[PET-MAD-S 1.6 (machine-learned potential)] Ga₆TiNb (space group C2/m) (remark: without LO-TO splitting): highest phonon wavenumber at q = 0 (without LO–TO splitting) = 264 cm^-1
[DFT (PBEsol)] MgZnO2 (space group P4/mmm), -4.5% uniaxial strain along [100] (remark: without LO-TO splitting): highest phonon wavenumber at q = 0 (without LO–TO splitting) = 475 cm^-1
[r²SCAN+D3(BJ)] wurtzite AlAs (remark: without LO-TO splitting): highest phonon wavenumber at q = 0 (without LO–TO splitting) = 370 cm^-1; vs observed: AlAs (zinc blende, F-43m): highest zone-centre phonon 363 cm⁻¹ (Raman)
[MACE-MPA-0 (machine-learned potential)] Nb₂SnPbO₆ (space group P4/mmm) (remark: without LO-TO splitting): highest phonon wavenumber at q = 0 (without LO–TO splitting) = 472 cm^-1
[DFT (PBEsol)] SnSiO₄ (space group P2₁/c), at 8 gigapascals (remark: without LO-TO splitting): highest phonon wavenumber at q = 0 (without LO–TO splitting) = 859 cm^-1
[PET-OMAD-S (machine-learned potential)] Hg3S2Se (space group P-3m1), on the lattice of Pb3S2Se (remark: without LO-TO splitting): highest phonon wavenumber at q = 0 (without LO–TO splitting) = 115 cm^-1
[MACE-MPA-0 (machine-learned potential)] Sr2HfTiO6 (space group I4/m) (remark: without LO-TO splitting): highest phonon wavenumber at q = 0 (without LO–TO splitting) = 795 cm^-1
[PET-OMat-S (machine-learned potential)] K3LuI6 (space group Fm-3m) (remark: without LO-TO splitting): highest phonon wavenumber at q = 0 (without LO–TO splitting) = 137 cm^-1
[PET-OMat-S (machine-learned potential)] NbTaC₂ (space group P6̄m2) (remark: without LO-TO splitting): highest phonon wavenumber at q = 0 (without LO–TO splitting) = 651 cm^-1
[PET-OMat-S (machine-learned potential)] ZnBeSe₂ (space group P3m1), applied [11̄00]–[0001] shear of +4.5% (remark: without LO-TO splitting): highest phonon wavenumber at q = 0 (without LO–TO splitting) = 492 cm^-1
[MACE-MPA-0 (machine-learned potential)] AuInCr4Se8 (space group F-43m) (remark: without LO-TO splitting): highest phonon wavenumber at q = 0 (without LO–TO splitting) = 256 cm^-1
[PET-OMAD-S+D3(BJ) (machine-learned potential)] YSeH (space group P6̄m2), uniaxial [112̄0] strain of +2.4%, laterally clamped (remark: without LO-TO splitting): highest phonon wavenumber at q = 0 (without LO–TO splitting) = 1116 cm^-1
[rigid-ion Morse (force field)] ZrGeSiO₆ (space group P2) (remark: without LO-TO splitting): highest phonon wavenumber at q = 0 (without LO–TO splitting) = 1073 cm^-1
[PET-MAD-S 1.6 (machine-learned potential)] TaSi4C5 (space group P3m1) (remark: without LO-TO splitting): highest phonon wavenumber at q = 0 (without LO–TO splitting) = 877 cm^-1
[DFT (PBEsol)] TaTiC₂ (space group P4/mmm) (remark: without LO-TO splitting): highest phonon wavenumber at q = 0 (without LO–TO splitting) = 641 cm^-1
[DFT (PBEsol)] TaAs (space group I4₁md), -1.5% isotropic strain within the (110) plane (remark: without LO-TO splitting): highest phonon wavenumber at q = 0 (without LO–TO splitting) = 271 cm^-1; vs observed: unstrained TaAs (non-centrosymmetric body-centred tetragonal, I41md): highest zone-centre phonon 260.9 cm⁻¹ (single crystal, 300 K, polarized Raman scattering)
[DFT (PBEsol)] NbYO₄ (space group P4̄m2) (remark: without LO-TO splitting): highest phonon wavenumber at q = 0 (without LO–TO splitting) = 647 cm^-1; vs observed: NbYO4 (M fergusonite (monoclinic), C2/c): highest zone-centre phonon 815 cm⁻¹ (powder, Raman-active modes only, Raman spectroscopy)
[DFT-LDA] Co₂IrTa (space group P4/mmm) (remark: without LO-TO splitting): highest phonon wavenumber at q = 0 (without LO–TO splitting) = 249 cm^-1
[PET-OMat-S (machine-learned potential)] L10 FePd (space group P4/mmm) (remark: without LO-TO splitting): highest phonon wavenumber at q = 0 (without LO–TO splitting) = 255 cm^-1
[SevenNet-0 (machine-learned potential)] GaC₂N (space group P222₁) (remark: doubtful: it relaxed to a cell whose proportions differ from the given one's by over 8%; without LO-TO splitting): highest phonon wavenumber at q = 0 (without LO–TO splitting) = 906 cm^-1
[DFT (PBEsol)] Ba₃NP (space group Pm3̄m) (remark: without LO-TO splitting): highest phonon wavenumber at q = 0 (without LO–TO splitting) = 131 cm^-1
[MACE-MPA-0 (machine-learned potential)] ZrO₂ (space group Pbcn) (remark: without LO-TO splitting): highest phonon wavenumber at q = 0 (without LO–TO splitting) = 708 cm^-1; vs observed: ZrO2 (monoclinic, P21/c): highest zone-centre phonon 753 cm⁻¹ (powder, Raman spectroscopy)
[DFT (PBE)] SnI₂, ultrathin sheet (remark: without LO-TO splitting): highest phonon wavenumber at q = 0 (without LO–TO splitting) = 140 cm^-1
[MACE-MPA-0 (machine-learned potential)] PdCo₂ (space group P3̄m1), -2% isotropic strain within the (0001) plane (remark: without LO-TO splitting): highest phonon wavenumber at q = 0 (without LO–TO splitting) = 257 cm^-1
[GFN1-xTB (tight binding)] 4H-SiC (space group P6₃mc), -1% uniaxial strain parallel to [112̄0] (remark: without LO-TO splitting): highest phonon wavenumber at q = 0 (without LO–TO splitting) = 762 cm^-1; vs observed: unstrained SiC (3C (zinc blende), F-43m): highest zone-centre phonon 797.5 cm⁻¹ (292 K, FTIR reflectance)
[SevenNet-0 (machine-learned potential)] VTiGe₂ (space group Pmm2) (remark: doubtful: it relaxed to a cell whose proportions differ from the given one's by over 8%; without LO-TO splitting): highest phonon wavenumber at q = 0 (without LO–TO splitting) = 285 cm^-1
[DFT (PBE)] Pb₄S₃Se (space group R3̄m), uniaxial [0001] strain of -2.4%, laterally clamped (remark: without LO-TO splitting): highest phonon wavenumber at q = 0 (without LO–TO splitting) = 227 cm^-1
[PET-OMat-S (machine-learned potential)] half-Heusler MnNiSb (remark: without LO-TO splitting): highest phonon wavenumber at q = 0 (without LO–TO splitting) = 225 cm^-1
[DFT (PBE)] Al₄Sb₃As (space group P4̄3m) (remark: without LO-TO splitting): highest phonon wavenumber at q = 0 (without LO–TO splitting) = 342 cm^-1
[EAM (force field)] Mo₂W (space group Fmmm), +1.5% isotropic strain within the (001) plane (remark: without LO-TO splitting): highest phonon wavenumber at q = 0 (without LO–TO splitting) = 255 cm^-1
[MACE-MPA-0 (machine-learned potential)] AlGa₂InO₆ (space group R3) (remark: without LO-TO splitting): highest phonon wavenumber at q = 0 (without LO–TO splitting) = 644 cm^-1
[MACE-MPA-0 (machine-learned potential)] NaSr2AsCl2 (space group P-6m2) (remark: without LO-TO splitting): highest phonon wavenumber at q = 0 (without LO–TO splitting) = 203 cm^-1